{"compound": "Ti2W2GeSi", "space_group": "P4mm", "method": "PBEsol", "mean atomic volume [Å³/atom]": 16}
{"compound": "Hf₃Rh₆Zn₂Ga", "space_group": "#71", "system": "at a pressure of 10 GPa", "method": "HSE06", "mean atomic volume [Å³/atom]": 14}
{"compound": "Be₃ZnSe₄", "space_group": "#215", "system": "at a pressure of 7.5 GPa", "method": "PBEsol", "mean atomic volume [Å³/atom]": 17}
{"compound": "Ta3MoC4", "space_group": "Pmmm", "method": "PBEsol", "mean atomic volume [Å³/atom]": 11}
{"compound": "In₂Al₃P₅", "space_group": "#119", "method": "PBEsol", "mean atomic volume [Å³/atom]": 22}
{"compound": "zinc-blende magnesium telluride", "system": "-1% uniaxial strain parallel to [110]", "method": "AM05", "mean atomic volume [Å³/atom]": 34, "expt.": "unstrained MgTe (P63mc): volume = 32.42 Å³/atom (diffraction)"}
{"compound": "CaAg₂Se₂", "space_group": "#164", "method": "HSE06", "mean atomic volume [Å³/atom]": 23}
{"compound": "MoTa3", "space_group": "Immm", "system": "at 8 GPa", "method": "PBEsol", "mean atomic volume [Å³/atom]": 16}
{"compound": "Li₂H₄O₂BrI", "space_group": "#25", "system": "-1% uniaxial strain parallel to [001]", "method": "r²SCAN+D3(BJ)", "mean atomic volume [Å³/atom]": 14}
{"compound": "Ba₂BiTaO₆", "space_group": "#12", "method": "PBEsol", "mean atomic volume [Å³/atom]": 16}
{"compound": "MgIr2Ga", "space_group": "P4/mmm", "system": "+0.75% biaxial strain in the (100) plane", "method": "PET-OMAD-S (machine-learned potential)", "mean atomic volume [Å³/atom]": 14}
{"compound": "CoMo₃", "space_group": "#12", "method": "r2SCAN", "mean atomic volume [Å³/atom]": 15}
{"compound": "W2Se3Te", "space_group": "P-6m2", "method": "SCAN+rVV10", "mean atomic volume [Å³/atom]": 22}
{"compound": "Be₂Ge₂P₃Bi", "space_group": "#5", "method": "HSE06", "mean atomic volume [Å³/atom]": 20}
{"compound": "Gd3ScS", "space_group": "Pm-3m", "method": "PBEsol", "mean atomic volume [Å³/atom]": 29}
{"compound": "HfZrMoZn", "space_group": "P4mm", "method": "HSE06", "mean atomic volume [Å³/atom]": 19}
{"compound": "MgSnTe₂", "space_group": "#166", "system": "at a pressure of 2 GPa", "method": "LDA", "mean atomic volume [Å³/atom]": 27}
{"compound": "Rb3GaH6", "space_group": "Fm-3m", "method": "WC", "mean atomic volume [Å³/atom]": 17}
{"compound": "MgLa3N", "space_group": "Pm-3m", "method": "PBEsol", "mean atomic volume [Å³/atom]": 27}
{"compound": "ZrTi2HfO8", "space_group": "Cmmm", "method": "r2SCAN", "mean atomic volume [Å³/atom]": 12}
{"compound": "Be₄Se₃O", "space_group": "#215", "method": "mBEEF", "mean atomic volume [Å³/atom]": 14}
{"compound": "SrCaGe", "space_group": "#216", "method": "LDA", "mean atomic volume [Å³/atom]": 32, "expt.": "SrCaGe (Pnma): volume = 30.77 Å³/atom (diffraction)"}
{"compound": "CaZn₇S₅Se₃", "space_group": "#156", "method": "r²SCAN+rVV10", "mean atomic volume [Å³/atom]": 22}
{"compound": "Pt2AgB", "space_group": "R3m", "method": "AM05", "mean atomic volume [Å³/atom]": 14}